r2SCAN+D4 predicts that 1T-nickel ditelluride [P-3m1] has a ρ_calc of 7.67 g/cc and a density of states at the Fermi level of 0.51 per eV per atom. In the lab, it shows a density of 7.575 g/cm³ (melonite, X-ray density).
DFT-r2SCAN gives triclinic Hg15Cd16CoO16Se16 [P1] a calculated electronic band gap of 0.00 eV.
Slack's formula on r2SCAN+rVV10's elastic constants gives monoclinic MgAl(HPO4)(PO4)·2H2O [P21] a Slack-model lattice thermal conductivity κL at room temperature of 3.1 W/(m K).
DD-r2SCANH with spin-orbit coupling predicts that BaLa2O4 [Pnma] has a calculated electronic band gap of 5.43 eV.
DFT-r2SCAN gives the (11-1) surface of Bi2GaO5 [C2/c] an E_surf of 0.59 J/m^2.
r2SCAN+rVV10 predicts that zircon-type yttrium arsenate has a volume of 13.0 Å³/atom. Experimentally, it has a volume of 12.40 Å³/atom (diffraction).
r2SCAN+rVV10 gives the tetragonal LuGa3(NO2)4(NO3)16 (101) surface [I-4] (remark: may be polar) an E_surf of 0.27 J/m^2.
DFT-r2SCAN predicts that tetragonal Zr4Cu3 [I4/mmm] has a ρ_calc of 7.25 g/cc, a decomposition energy ΔEd (compound minus competing phases) of 30 meV per atom, an energy of cohesion of 5.04 eV/atom and a density of states at the Fermi level of 0.65 per eV per atom.
r2SCAN+D4 gives the triclinic AgBi2F12 (101) surface [P-1] an E_surf of 0.18 J/m^2.
r2SCAN+rVV10 gives the triclinic Ti4GeSi7 (23-1) surface [P-1] a vacuum work function of 4.53 eV.
r2SCAN+rVV10 predicts that orthorhombic rubidium zirconate (Rb2ZrO3) [Pnma] has a magnetic moment per atom of 0.00 μ_B/atom.
the study of a defect in HSE06 (with r2SCAN's lattice and size correction) gives Ge on Al's site in SrAl2O4 [P63] a donor ionisation energy EC − ED calculated with HSE06 of 1.48 eV, a HSE06 defect acceptor level above the VBM of 4.36 eV and a HSE06-calculated depth ΔE of the deepest defect level from the closer of Ec and Ev of 1.48 eV.
r2SCAN+rVV10 gives the rhombohedral CdIBr (01-12) surface [R3m] an E_surf of 0.25 J/m^2.
DFT-r2SCAN gives orthorhombic MnIrSi [Pnma] a magnetic moment per atom of 0.00 μ_B/atom.
DFT-r2SCAN gives the orthorhombic AgMg2InSe4 (120) surface [Pmn21] an E_surf of 0.41 J/m^2.
DFT-r2SCAN gives orthorhombic Pd4SnAs [Pnma] a calculated electronic band gap of 0.00 eV.
an estimate of Ce³⁺'s light (PBEsol ΔSCF and a learned potential's force constants, scaled to measurement) predicts that YScO3 [Ibca] has an estimated Eem (Ce³⁺, 5d→4f) of 2.42 eV.
DFT-r2SCAN predicts that the (201) surface of ErPt2Si [Pnma] has a vacuum work function of 4.19 eV.
DFT-HSE06 gives BaBi2O4 [C2/m] a calculated electronic band gap of 3.71 eV.
DFT-HSE06 predicts that monoclinic ScGaO3 [C2/m] has an electron Fermi-surface complexity factor calculated with the HSE06 hybrid functional of 1, a HSE06 conduction-band effective mass in the light-mass direction of 0.39 mₑ, a largest principal electron effective mass (HSE06) of 0.55 mₑ, a smallest HSE06-calculated vertical energy difference between the electron band and the next band near the CB edge of 0.68 eV, an assured electron Fermi-surface complexity factor Nv*K* at the HSE06 level of 1 and an assured electron density-of-states effective mass (HSE06) of 0.45 mₑ.
DFT-r2SCAN predicts that the tetragonal CaSb2Se2F4 (107) surface [I4/mmm] has an IP of 5.12 eV.
r2SCAN+D4 predicts that rhombohedral Ge3Te4 [R-3m] has a sliding barrier ΔE_slide of 1.42 meV Å⁻² and an interlayer sliding barrier (at the harder gap if there are two) of 1.42 meV Å⁻².
DFT-HSE06 predicts that tetragonal Cu2InAlSe4 [I-4] has a magnetic moment per atom of 0.00 μ_B/atom.
DFT-r2SCAN gives the (102) surface of MgBeTe2 [I-42d] an IP of 5.76 eV.
the study of a defect (r2SCAN, against HSE06's band edges) gives Cr on the As site in orthorhombic silver thioarsenate (Ag3AsS4) [Pmn21] an energy of formation of the defect with the Fermi energy at the gap centre, in the growth limit that favours it of 1.02 eV.
HSEsol predicts that triclinic La11Au12AlBi16 [P1] has a heat of formation of -0.88 eV/atom.
DFT-r2SCAN predicts that orthorhombic Sr3Au4Ga4 [Immm] has a B0 of 62 GPa.
DFT-r2SCAN predicts that the hexagonal La5Ge3 (11-22) surface [P63/mcm] has a vacuum work function of 2.96 eV.
r2SCAN+rVV10, against HSE06's band edges predicts that Bi on the S site in 2H-tungsten disulphide has a defect acceptor level above the valence band edge of 0.30 eV and a depth ΔE of the deepest defect level from the closer of Ec and Ev of 0.30 eV.
r2SCAN+rVV10 gives K6Si2O7 [P21/c] a splitting between the lowest and next conduction bands at the conduction band minimum of 1.78 eV, a minimum VB1–VB2 splitting over states near the VBM of 0.00 eV, a hole effective mass in the lightest direction of 7.47 mₑ, a maximum eigenvalue of the hole effective-mass tensor of 47.46 mₑ, an abs(Ev↑ − Ev↓) of 0.00 eV and a splitting between the top two valence bands at the VBM of 0.11 eV.
the study of doping limits (r2SCAN+rVV10, against HSE06's band edges) predicts that In7AlSb8 [F-43m] has an n-type doping limit below the conduction band minimum of -0.57 eV.
DFT-r2SCAN predicts that Co [Im-3m] has a maximum local magnetic moment of 2.03 Bohr magnetons, a volume magnetization μ0M of 2.04 T, a modulus of the electron spin polarization P(EF) of 72 % and an energetic preference for ferromagnetism over the lowest-lying alternative ordering of 324 meV per magnetic atom. Measurements on Co (Im-3m) find an ordered moment of 1.7 μB (film, for Co). Measurements on Co (bcc, Im-3m) find a saturation magnetisation of 0.901 T (1.1 nm film on GaAs(001)).